Computed values

Task: estimate the Meep, on r²SCAN result for NiFe2B [Pnma, #62] (gap: HSE06).
Answer: mask's difference in best focus between two pitches 8.2 nm and contrast of the mask's dense lines 94.6 %

Task: estimate the r²SCAN result for Hf3GeO8 [P-43m].
Answer: lattice thermal conductivity along a at 300 K by the Boltzmann equation in r2SCAN 6.83 W/(m K), lattice thermal conductivity along b at 300 K by the Boltzmann equation in r2SCAN 6.83 W/(m K), lattice thermal conductivity along c at 300 K by the Boltzmann equation in r2SCAN 6.83 W/(m K), free path beyond which half of the heat is carried at 300 K by the Boltzmann equation in r2SCAN 38.3 nm, mean lattice thermal conductivity with one isotope of each element at 300 K by the Boltzmann equation in r2SCAN 6.85 W/(m K) and share of the heat-carrying phonons' scattering that is by four-phonon collisions at 300 K by the Boltzmann equation in r2SCAN 5.1 %

Q: What does r²SCAN give for Cu7Pd6 [P63/mmc, #194]?
A: The volume is 13.1 Å³ per atom.

Task: estimate the HSE result for magnesia (MgO) [Fm-3m, #225] (temperature: 300).
Answer: lattice thermal conductivity in its best direction at 300 K by the Boltzmann equation in HSE06 54.32 W/(m K), mean lattice thermal conductivity with one isotope of each element at 300 K by the Boltzmann equation in HSE06 61.04 W/(m K), share of the heat-carrying phonons' scattering that is by four-phonon collisions at 300 K by the Boltzmann equation in HSE06 10.6 %, free path beyond which half of the heat is carried at 300 K by the Boltzmann equation in HSE06 41.8 nm, lattice thermal conductivity along a at 300 K by the Boltzmann equation in HSE06 54.32 W/(m K) and lattice thermal conductivity along b at 300 K by the Boltzmann equation in HSE06 54.32 W/(m K)
In the lab, it shows a thermal conductivity of 60 W/(m K) (295 K).

Task: estimate the r²SCAN with the coupling to phonons result for Ti2GeN [P63/mmc].
Answer: Sommerfeld coefficient γ in r2SCAN 6.65 mJ/(mol K²)

Task: estimate the HSE result for Ga3K [I-4m2, #119].
Answer: calculated least direct gap 0.66 eV and calculated band gap with spin-orbit coupling 0.52 eV

Q: What does HSE give for Ti6Zn3Li3O16 [P21, #4]?
A: The calculated least direct gap is 1.60 eV, the density is 4.28 g/cm³ and the energy above competing phases is 8 meV/atom.

Q: What does AMSET without the carriers' screening of phonons (r²SCAN's bands fitted to HSE06's, with spin-orbit coupling) give for AgK2Sb [Cmcm, #63]?
A: The mobility of electrons at 600 K by AMSET is 19 cm²/(V s), the peak power factor with electrons at 600 K by AMSET is 4.7 μW/(cm K²), the Seebeck coefficient with 10¹⁹ electrons per cm³ at 600 K by AMSET is -307 μV/K, the peak figure of merit with electrons at 600 K for an assumed lattice is 0.22, the mobility of electrons at 600 K by AMSET along the second-best axis is 9 cm²/(V s) and the rate at which polar phonons scatter electrons in the pure crystal at 600 K is 212.5 per ps.

Task: estimate the r²SCAN result for the (011) facet of lithium bismuthate (LiBiO3) [Pccn, #56].
Answer: surface energy 1.31 J/m²

Q: What does HSE give for Ga2SrTe4 [Cccm, #66]?
A: The calculated least direct gap is 1.30 eV.
As measured, Ga2SrTe4 (I4/mcm) has a band gap of 0.93 eV (powder, 295 K, diffuse reflectance).

Q: What does HSE give for Nb6SrO16 [Amm2, #38]?
A: The calculated least direct gap is 3.88 eV, the density is 5.09 g/cm³ and the energy above competing phases is 24 meV/atom.

Q: What does r²SCAN give for Cr4Cu3Se8 [Imm2, #44]?
A: The width of the hyperbolic range of photon energy is 0.00 eV, the chroma C* is 4, the lightness L* is 68, the redness a* is -3, the yellowness b* is 2 and the least plasma energy over polarisations is 1.71 eV.

Task: estimate the HSE result for BiGdTe3 [R3m, #160].
Answer: calculated band gap 1.49 eV

Task: estimate the HSE06+D3 result for ZnCu2SiTe4 [Pmn21, #31].
Answer: calculated band gap 1.27 eV
In the lab, ZnCu2SiTe4 (stannite, I-42m) shows a band gap of 1.47 eV (300 K, direct).

Task: estimate the r²SCAN, for the best-conducting or the mean polarisation result for PtSc2Ge [Fm-3m, #225] (remark: above a zero of ε1 at 1.76 eV that is too damped to count).
Answer: energy of the lowest plasmon for the best-conducting or the mean polarisation 12.73 eV

Task: estimate the r²SCAN result for ZnSc4 [I4/mmm, #139].
Answer: mean ε2 of the transitions between bands from 800 to 2500 nm 30.1, mean absorption of a small sphere in water from 700 to 1350 nm 8.2 μm² per μm³ and mean absorption of a small sphere in water from 400 to 700 nm 21.0 μm² per μm³

Task: estimate the TASK result for Sr3ZnNb2O9 [P-3m1].
Answer: calculated band gap 3.66 eV

Q: What does r²SCAN+rVV10 give for Y3Ru2Hg [P-3m1]?
A: The shear modulus is 34 GPa and the Young's modulus is 93 GPa.

Task: estimate the r²SCAN+U result for VNaK2OF5 [I4mm, #107] (remark: the magnetic order is undecided).
Answer: largest atomic moment 0.74 μB, magnetisation 0.08 T and lead of parallel spins over the best other order 0.0 meV per magnetic atom

Task: estimate the r²SCAN result for Re4As5S4 [F-43m, #216].
Answer: ratio of the second-greatest to the greatest of the three principal plasma energies 1, share of sunlight that a flat surface absorbs 59 %, transmittance of daylight through a film 10 nm thick 28 %, plasmonic quality −ε1/ε2 at 633 nm 0.00, reflectance at 633 nm 41 % and contrast of the reflectance between polarisations at 633 nm 0 points

Task: estimate the r²SCAN, from the optical spectrum result for D019 InTi3.
Answer: plasma energy of the free electrons 1.73 eV

Q: What does r²SCAN+rVV10 give for xenotime holmium orthophosphate?
A: The volume is 11.7 Å³ per atom.
Measurements on it find a volume of 11.86 Å³/atom (diffraction).

Q: What does HSE give for AlNdCaO4 [I4mm, #107] (remark: 4f levels left out)?
A: The calculated least direct gap is 5.16 eV and the calculated band gap with spin-orbit coupling is 4.61 eV.

Task: estimate the r²SCAN result for ordered Zr0.2Ti0.8C [I4/m, #87] (no spin).
Answer: volume 10.8 Å³ per atom